rhombohedral Al1 Ga1 In2 O6 [R3, rhombohedral] (4 GPa) was studied in PBE+D3, where its V/N equals 11 Å³ per atom.
hexagonal C2 Ge1 Hg1 Zr4 [P$\bar{6}$m2, hexagonal] was studied in PBEsol, where its V/N equals 17 Å³ per atom.
Within PBE, orthorhombic Hf3 N7 Si4 [Immm, orthorhombic] is found to have a V/N of 10 Å³ per atom.
rock-salt ScP [Fm$\bar{3}$m, cubic] (12 GPa) was studied in PBEsol, where its V/N equals 16 Å³ per atom. Experimentally, ScP (Fm-3m) at ambient pressure has a volume of 18.74 Å³/atom (diffraction).
Within PBE, rhombohedral Al2 C1 S1 [R3m, rhombohedral] is found to have a V/N of 16 Å³ per atom.
Within MACE-MPA-0 (machine-learned potential), rhombohedral Cd3 Mn2 Te5 [R$\bar{3}$m, rhombohedral] (+0.75% strain applied along the [11$\bar{2}$0] axis) (remark: not the ground state) is found to have a V/N of 27 Å³ per atom.
Within PET-OMat-S (machine-learned potential), orthorhombic Co1 Mn1 Ni1 Pt1 [Pmmm, orthorhombic] ((001)-plane biaxial strain: +4.5%) is found to have a V/N of 13 Å³ per atom.
LiLu4Mn3Sn4 [Cm] was studied in PBE, where its V/N equals 21 Å³ per atom.
hexagonal Mo1 S4 W1 [P$\bar{6}$m2, hexagonal] was studied in PBE+D3(BJ), where its V/N equals 17 Å³ per atom.
Within PET-MAD-S 1.6 (machine-learned potential), body-centered cubic V is found to have a V/N of 13 Å³ per atom. Experimentally, it has a volume of 13.83 Å³/atom (diffraction).
Ba2ZrTiO6 [P4/mmm] was studied in LDA, where its V/N equals 13 Å³ per atom.
CaC2-type BaC$_{2}$ was studied in PBE, where its V/N equals 23 Å³ per atom.